Computed values

compound  symmetry  system  lab value  method  remark  result
Cu4 Sn1 Zn1  P-1  -  -  DFT-PBEsol  doubtful: it relaxed to a cell whose proportions differ from the given one's by over 8%  average volume per atom 13.5 Å^3/atom
Pd1 V4  Fmmm  -  -  DFT-PBEsol  -  heat of formation -0.09 eV atom⁻¹
C5H8F4N2O  C2/c  -  -  rVV10  without LO-TO splitting  ω_max(Γ) 3038 cm-1
Ag2 Al1 Cu2 Ga2 In1 Se4 Te4  C2  ε_biax = +2% in the (100) plane, all other strains zero  -  DFT-HSE06  -  calculated smallest direct gap 1.104 eV
Co2 Mo1 Si3 Ti3  Amm2  under biaxial strain of -1% in the (001) plane  -  DFT-r2SCAN  -  average volume per atom 13.3 Å^3/atom
Cd5 Hf4 Zn2  P2/m  lattice fixed to that of Hf4Zn2In5  -  DFT-HSE06  -  electronic density of states near the Fermi level (within about 0.4 eV) 0.637 states/eV per atom
Mg1 Ni2 Ru6 Sc3  R3m  -  -  PET-OMat-S (machine-learned potential)  -  lowest Γ-point phonon frequency excluding acoustic modes (imaginary reported as negative) 77.27 cm-1
Mn1 Sc1 Si1  P4/nmm  -  -  RPA@PBEsol  doubtful: it includes the strain energy of another functional's geometry  heat of formation -0.62 eV atom⁻¹
Co1 Ge1 La1  P4/nmm  opposite spins on successive (110) layers  -  DFT-HSE06  -  electronic density of states near the Fermi level (within about 0.4 eV) 0.474 states/eV per atom; maximum atom-resolved spin moment 1.777 μB
C30H20OS  P-1  -  -  HISS+SOC  -  electron effective mass m* 2.17 mₑ
C17H10N5O8Te4  P-1  -  -  rVV10  -  calculated smallest direct gap 0.785 eV
post-perovskite magnesium metasilicate  -  under biaxial strain of -3% in the (001) plane  unstrained MgSiO3 (Pbca): volume 10.43 Å³/atom (diffraction)  DFT-r2SCAN  -  average volume per atom 7.7 Å^3/atom
Ge2 Si7 Sn3  P3m1  -  -  revTPSS  doubtful: it includes the strain energy of another functional's geometry  heat of formation 0.14 eV atom⁻¹
Co1 Fe1 I1 P1  -  2D sheet, biaxial in-plane strain ε = +3%  -  DFT (LDA)  doubtful  vacuum work function 3.33 eV
Ta3WS6  R3  +0.8% uniaxial strain along [11-20]  -  PET-MAD-S 1.6 (machine-learned potential)  -  average volume per atom 17.5 Å^3/atom
AgRbK2Cl4  P2/m  -  -  PET-MAD-S 1.6 (machine-learned potential)  -  arithmetic mean of the Voigt and Reuss shear moduli 9.79 GPa; Hill-averaged Young's modulus 24.98 GPa; isotropic Poisson ratio (VRH) 0.276; longitudinal acoustic velocity (polycrystalline average) 3.304 km/s; transverse sound velocity vt of the polycrystalline aggregate 1.837 km/s; Debye temperature from elastic constants 196.9 K
Al4 Cu3 Ge1 La2  P-4m2  -  -  DFT-PBEsol  -  heat of formation -0.45 eV atom⁻¹
Co4 N1 Ni4  I4/mmm  -  -  DFT-r2SCAN  -  calculated band-gap energy 0.00 eV
ordered AlAs0.875Sb0.125  R3  -  -  r²SCANh  -  energy at which optical absorption first reaches 10 per micrometre 2.357 eV; spectral reflectance at 589 nm 39.33 %; index of refraction at 589 nm 4.359; extinction coefficient at 589 nm 0.142; index of refraction at 193 nm 1.307; extinction coefficient at 193 nm 2.733
bcc elemental phosphorus  -  -  P (Cmce): volume 19.03 Å³/atom (293 K, diffraction)  vdW-DF3-opt2  -  average volume per atom 14.4 Å^3/atom
YZrTiNi9  R3m  -1% biaxial strain in the (0001) plane  -  DFT-r2SCAN  -  lattice parameter a 4.752 Å; cell length c 23.64 Å; mass per unit volume 8.149 g cm⁻³; average nearest-neighbour interatomic distance 2.455 Å; shortest Ti–X distance (X in the first shell) 2.668 Å; first-shell Ti bond distance (max.) 3.220 Å
Cd1 Pb4 S5  I4/mmm  -  -  mBJ  -  electron effective mass m* 0.31 mₑ
Cd1 Na2 S1 Se3 Sn1  Cm  -  -  DFT-PBEsol  -  mean distance between the cadmium site and the 4 closest atoms 2.629 Å
F6 Hg1 Pt1  R-3  -  -  DFT-r2SCAN  -  bulk modulus B0 38 GPa